DFT results

Task: estimate the r2SCAN result for a (0 0 1)-oriented surface of Fe3GaAl2 (P4/mmm) (remark: on (001), next to Fe).
Answer: r2SCAN activation energy for N2 dissociation from the gas phase 2.44 eV and r2SCAN TS energy for N2 dissociation relative to the gas-phase molecule and clean surface 2.440 eV

Task: estimate the r2SCAN result for a (1 0 0)-oriented surface of chalcopyrite BeSiAs2.
Answer: γ_surf 1.11 J/m^2

Task: estimate the r2SCAN result for Rb2NiAs2 (Cmcm).
Answer: net magnetic moment μ 0.00 μB per atom

Q: What does r²SCAN+rVV10 give for a neutral missing selenium atom in CdZn2Se3 (Cc)?
A: The total magnetic moment change ΔM upon vacancy formation is 0.00 Bohr magnetons.

Task: estimate the r2SCAN result for lithium at an interstitial site in Zr4N3 (C2/m).
Answer: binding energy E_b of one inserted Li atom -3.34 eV, voltage for inserting one lithium atom -3.34 V, ΔV on adding one Li atom 9.5 Å³ and net cell magnetic moment change ΔM for one added Li atom 0.00 Bohr magnetons

Q: What does r2SCAN give for SrNiSi3 (I4mm)?
A: The ΔH_f is -0.45 eV/atom.

Q: What does r2SCAN give for a (0001)-oriented surface of Ba2CuZn (P6_3/mmc) (remark: on (0001), next to Ba and Zn)?
A: The E_ads(dissociated H2, adjacent fragments, r2SCAN) is -0.72 eV.

Task: estimate the r²SCAN+U result for zinc ferrite (Imma).
Answer: ΔH_f -1.68 eV/atom
Experimentally, ZnFe2O4 (Fd-3m) has a formation enthalpy of -1169.4 kJ/mol.

Task: estimate the r²SCAN+rVV10 result for a (2 0 -1)-oriented surface of AgCuGa2Te2Se2 (C2).
Answer: γ_surf 0.42 J/m^2

Task: estimate the a search for surface states (r²SCAN) result for SrSeO3 (P21/m) (remark: may differ on a face or cut of like energy).
Answer: calculated intrusion of empty surface bands into the bulk gap 0.03 eV, calculated in-gap extent of occupied surface states above the bulk VBM 0.00 eV and calculated portion of the bandgap spanned by surface states 0.03 eV

Task: estimate the r2SCAN result for MgHf (P4/nmm).
Answer: shear modulus 40 GPa and Young's modulus E 99 GPa

Q: What does OFR2 give for D03 triiron silicide?
A: The highest magnetic moment on any atom is 2.53 Bohr magnetons, the magnetization is 1.36 T, the magnitude of the spin polarization at the Fermi level is 11 % and the min(E_non-FM) − E_FM is 43 meV per magnetic atom.
In experiments on it, the ordered moment is 2.15 μB (Cu2MnAl type, for Fe, Fe II site) and the saturation magnetisation is 1.24 T.

Q: What does r2SCAN give for Mn6AlSi (P4/mmm)?
A: The shear modulus is 87 GPa and the Young's modulus E is 213 GPa.

Task: estimate the r²SCAN, against HSE06's band edges result for Cu on Mg's site in Cu2MgSiS4 (Pmn21).
Answer: acceptor level position above E_v 0.18 eV and trap depth of the deepest defect level, relative to the nearest band edge 0.18 eV

Task: estimate the PBEsol result for Ti6PtSb (Pm-3).
Answer: net magnetic moment μ 0.00 μB per atom

Q: What does r²SCAN0 give for tetragonal BaO2 (I4/mmm)?
A: The mean atomic volume is 16.4 Å³/atom.
In experiments on it, the volume is 16.33 Å³/atom (diffraction).

Task: estimate the r2SCAN result for the (101) surface of ErNiSn (Pnma) (no spin).
Answer: electron work function 3.34 eV

Q: What does r2SCAN give for a (3 1 -1)-oriented surface of Ta6W3Re (P2_1/m)?
A: The γ_surf is 3.01 J/m^2.

Q: What does r2SCAN give for covellite CuS (P63/mmc)?
A: The ΔH_f is -0.29 eV/atom.
In the lab, it shows a formation enthalpy of -53 kJ/mol, or -0.275 eV/atom (hexagonal).

Q: What does RPBE give for the (20-1) surface of ZrMoSb4 (Cm)?
A: The RPBE-calculated hydrogen adsorption energy ΔE_H* is -0.063 eV, the RPBE E_ad(CO) is -1.01 eV and the RPBE adsorption energy difference ΔE_H − ΔE_CO is 0.95 eV.

Q: What does r²SCAN+rVV10 give for SrYPd2 (P21/m)?
A: The theoretical density is 6.64 g/cm³, the formation energy with respect to competing phases is 7 meV/atom, the cohesive energy E_c is 4.54 eV/atom and the DOS at the Fermi level is 0.53 per eV per atom.

Q: What does r2SCAN give for Ag2Ti4O9 (C2/m)?
A: The ε(0) is 19.3.

Q: What does DD-RSH-CAM give for huttonite (thorium silicate)?
A: The calculated DD-RSH-CAM band gap is 8.71 eV.

Task: estimate the r2SCAN result for Zr4GeN2 (Cmcm).
Answer: ΔH_f -1.42 eV/atom

Q: What does r²SCAN+rVV10 give for Sc4ZrO (C2/m)?
A: The ΔH_f is -1.02 eV/atom.

Q: What does r²SCAN, from the elastic constants give for Zr15WO32 (I-42m)?
A: The polycrystalline P-wave velocity V_P is 6.65 km/s, the v_t (polycrystal) is 3.39 km/s and the Θ_D (elastic) is 473 K.

Task: estimate the r2SCAN result for the (010) surface of Ag8Zn3Sc4VF28 (P-1) (remark: perhaps lowered by a distortion).
Answer: γ_surf 0.47 J/m^2

Q: What does GW (G0W0 from r²SCAN) give for Ruddlesden–Popper Ba3Sn2O7 (start: r²SCAN)?
A: The calculated bandgap energy is 4.06 eV.

Task: estimate the r²SCAN+rVV10 result for the (11-22) surface of Pd2BiPo (P-6m2) (another cut).
Answer: γ_surf 1.02 J/m^2

Task: estimate the r2SCAN result for SnV6O12 (R-3).
Answer: shear modulus 66 GPa and Young's modulus E 179 GPa

Task: estimate the r²SCAN+rVV10 result for the (101) surface of Cu2SeCl (I-42d).
Answer: γ_surf 0.39 J/m^2

Task: estimate the r2SCAN result for a (1 1 1)-oriented surface of Pu2BeSi3 (Fmmm).
Answer: non-dissociative H2 adsorption energy with the r2SCAN functional -0.18 eV